## potassium monofluorophosphate (#62), uniaxial strain ε = +1.2% along [100]
r2SCAN meta-GGA results
volume per atom: 16.2 Å3/atom
measured: unstrained K2PO3F (Pnma): volume 16.29 Å³/atom (diffraction)

## Ga₄AsN₃ (#8)
GFN1-xTB (tight binding) results
volume per atom: 15.4 Å3/atom

## ilmenite sodium niobate
DFT (PBE) results
volume per atom: 13.5 Å3/atom
measured: volume 12.83 Å³/atom (diffraction)

## Mg₂NiCd₂Zn (#22), uniaxial strain ε = +2% along [100]
vdW-DF2 results
volume per atom: 19.4 Å3/atom

## Zn₂AsBr (#160)
DFT-LDA results
volume per atom: 23.8 Å3/atom

## ReRu4Ir3 (P3m1), -1% biaxial strain in the (11-20) plane
MACE-MPA-0 (machine-learned potential) results
volume per atom: 14.0 Å3/atom

## CdI2-type magnesium iodide (#164), +2.4% (0001) biaxial strain
PBE+D3 results
remark: doubtful
volume per atom: 35.8 Å3/atom
measured: unstrained MgI2 (P-3m1): volume 34.18 Å³/atom (150 K, diffraction)

## Ru₄HfTaSi₄ (#123)
DFT (PBEsol) results
volume per atom: 14.9 Å3/atom